We ran HSE06 hybrid DFT on MgPtPd2 (P4/mmm, No. 123) (-1% biaxial strain in the (001) plane) and found that its theoretical band gap is 0.00 eV.
When Cd2GeO4 (C2/m) (on the lattice of Cd2HfO4) is calculated with HSE06 hybrid DFT, the theoretical band gap is 1.44 eV. In experiments on unstrained Cd2GeO4 (Pnma), the band gap is 3.15 eV (powder, photoelectrolysis spectra).
When Li6S2Se (I4/mmm, No. 139) is calculated with r2SCAN meta-GGA, the theoretical band gap is 3.66 eV.
When CdZn4SeTe4 (R3m, No. 160) (-2.4% biaxial strain in the (10-10) plane) is calculated with HISS, the theoretical band gap is 1.56 eV.
When Ag2ZnO4 (I4_1/a, No. 88) is calculated with HSE06 hybrid DFT, the theoretical band gap is 2.18 eV.
We ran DD-RSH-CAM on CsBi2F7 (Cmmm, No. 65) (+0.75% uniaxial strain along [001]) and found that its theoretical band gap is 7.15 eV.
When BaRuIrAs2 (I-4m2, No. 119) is calculated with HISS, the theoretical band gap is 0.00 eV.
When AlInO2 (I4mm, No. 107) (+2% uniaxial strain along [110]) is calculated with DD-r²SCANH, the theoretical band gap is 4.17 eV.
We ran revM11 on Ba4SeTe3 (Cmmm, No. 65) (-1.6% biaxial strain in the (001) plane) and found that its theoretical band gap is 6.66 eV.
When Ba2Cd2In (Immm, No. 71) is calculated with HSE06 hybrid DFT, the theoretical band gap is 0.00 eV.
We ran HSE06 hybrid DFT on Au2ZnSiTe4 (I-42m, No. 121) and found that its theoretical band gap is 0.29 eV.
When RuO2 (P42/mnm) (+2.25% shear strain between [100] and [001]) is calculated with HSE06 hybrid DFT, the theoretical band gap is 0.00 eV. In experiments on unstrained RuO2 (P42/mnm), the band gap is 0 eV (a metal, no gap).
When LaRhC2 (Amm2) is calculated with HSE06 hybrid DFT, the theoretical band gap is 0.00 eV.
We ran evGW0@r²SCAN on Al3PAsSb (C222, No. 21) and found that its theoretical band gap is 1.57 eV.
When beta-NiMn (+1.5% uniaxial strain along [001]) is calculated with r2SCAN meta-GGA, the theoretical band gap is 0.00 eV. When unstrained NiMn (L1_0, P4/mmm) is measured, the band gap is 0 eV (a metal, no gap).
We ran HSE06 hybrid DFT on Cs2NaInBr4 (P2/m, No. 10) and found that its theoretical band gap is 3.54 eV.